{"compound": "Pb2Zn2SeTe3", "space_group": "R3m", "method": "PET-OMAD-S (machine-learned potential)", "remark": "without LO-TO splitting", "highest optical phonon frequency at Γ [cm^-1]": 191}
{"compound": "GaAlO3", "space_group": "R3c", "method": "PBE", "remark": "without LO-TO splitting", "highest optical phonon frequency at Γ [cm^-1]": 685}
{"compound": "purple plague (AuAl2)", "space_group": "Fm-3m, #225", "method": "r2SCAN", "remark": "without LO-TO splitting", "highest optical phonon frequency at Γ [cm^-1]": 264}
{"compound": "tetragonal In6P3As2Sb", "space_group": "P-4m2, #115", "method": "PBEsol", "remark": "without LO-TO splitting", "highest optical phonon frequency at Γ [cm^-1]": 306}
{"compound": "AsAlNP", "space_group": "R3m", "method": "LDA", "remark": "without LO-TO splitting", "highest optical phonon frequency at Γ [cm^-1]": 662}
{"compound": "tetragonal MgPbO2", "space_group": "P4mm, #99", "method": "rev-vdW-DF2", "remark": "without LO-TO splitting", "highest optical phonon frequency at Γ [cm^-1]": 554}
{"compound": "tetragonal GaAlP2", "space_group": "P-4m2, #115", "system": "+1.6% uniaxial strain along [100], other dimensions held", "method": "PBE", "remark": "without LO-TO splitting", "highest optical phonon frequency at Γ [cm^-1]": 418}
{"compound": "CuAu-I ordered GaInAs2", "system": "+0.5% biaxial strain in the (001) plane", "method": "PBEsol", "remark": "without LO-TO splitting", "highest optical phonon frequency at Γ [cm^-1]": 234}
{"compound": "trigonal Zn2Cl3Br", "space_group": "P3m1, #156", "method": "LDA", "remark": "without LO-TO splitting", "highest optical phonon frequency at Γ [cm^-1]": 288}
{"compound": "tetragonal WGeSi", "space_group": "I4mm, #107", "method": "PET-OMat-S (machine-learned potential)", "remark": "without LO-TO splitting", "highest optical phonon frequency at Γ [cm^-1]": 349}
{"compound": "tetragonal TaRu", "space_group": "P4/mmm, #123", "method": "RPBE", "remark": "without LO-TO splitting", "highest optical phonon frequency at Γ [cm^-1]": 144}
{"compound": "ZnAl2Se4", "system": "nanosheet, on the lattice of ZnAl2S4", "method": "PBE", "remark": "without LO-TO splitting", "highest optical phonon frequency at Γ [cm^-1]": 486}
{"compound": "rhombohedral BiSb", "space_group": "R3m, #160", "method": "PW91", "remark": "without LO-TO splitting", "highest optical phonon frequency at Γ [cm^-1]": 124}
{"compound": "rhombohedral Li2NbBiO6", "space_group": "R-3, #148", "system": "+2.25% biaxial strain in the (0001) plane", "method": "PBE", "remark": "without LO-TO splitting", "highest optical phonon frequency at Γ [cm^-1]": 705}
{"compound": "trigonal Fe2Ni3", "space_group": "P-3m1, #164", "method": "PET-OMat-S (machine-learned potential)", "remark": "without LO-TO splitting", "highest optical phonon frequency at Γ [cm^-1]": 292}
{"compound": "SnSSe", "space_group": "P-3m1", "system": "-2.4% biaxial strain in the (0001) plane", "method": "PBE+D3(BJ)", "remark": "without LO-TO splitting", "highest optical phonon frequency at Γ [cm^-1]": 337}
{"compound": "orthorhombic Ga2AlAs3", "space_group": "Imm2, #44", "system": "+1.6% uniaxial strain along [010]", "method": "r2SCAN", "remark": "without LO-TO splitting", "highest optical phonon frequency at Γ [cm^-1]": 357}
{"compound": "L21 MnPd2Ge", "method": "r2SCAN", "remark": "without LO-TO splitting", "highest optical phonon frequency at Γ [cm^-1]": 202}
{"compound": "monoclinic SnSi3O8", "space_group": "C2, #5", "method": "PBEsol", "remark": "without LO-TO splitting", "highest optical phonon frequency at Γ [cm^-1]": 1161}
{"compound": "cubic GaSb", "system": "on the lattice of GaBi", "method": "LDA", "remark": "without LO-TO splitting", "highest optical phonon frequency at Γ [cm^-1]": 194, "experiment": "unstrained GaSb (zinc blende, F-43m): highest zone-centre phonon = 225.6 cm⁻¹ (Raman scattering)"}
{"compound": "GeBi2Te4", "system": "nanosheet, +3% biaxial strain in its plane", "method": "PBEsol", "remark": "without LO-TO splitting", "highest optical phonon frequency at Γ [cm^-1]": 145}
{"compound": "monoclinic Cu2Sc2S3Se", "space_group": "C2, #5", "method": "PET-OMat-S (machine-learned potential)", "remark": "without LO-TO splitting", "highest optical phonon frequency at Γ [cm^-1]": 342}
{"compound": "cubic AuScHg2", "space_group": "Fm-3m, #225", "method": "PBE", "remark": "without LO-TO splitting", "highest optical phonon frequency at Γ [cm^-1]": 157}
{"compound": "B1 HfC", "system": "+1% uniaxial strain along [001]", "method": "PET-MAD-S 1.6 (machine-learned potential)", "remark": "without LO-TO splitting", "highest optical phonon frequency at Γ [cm^-1]": 418}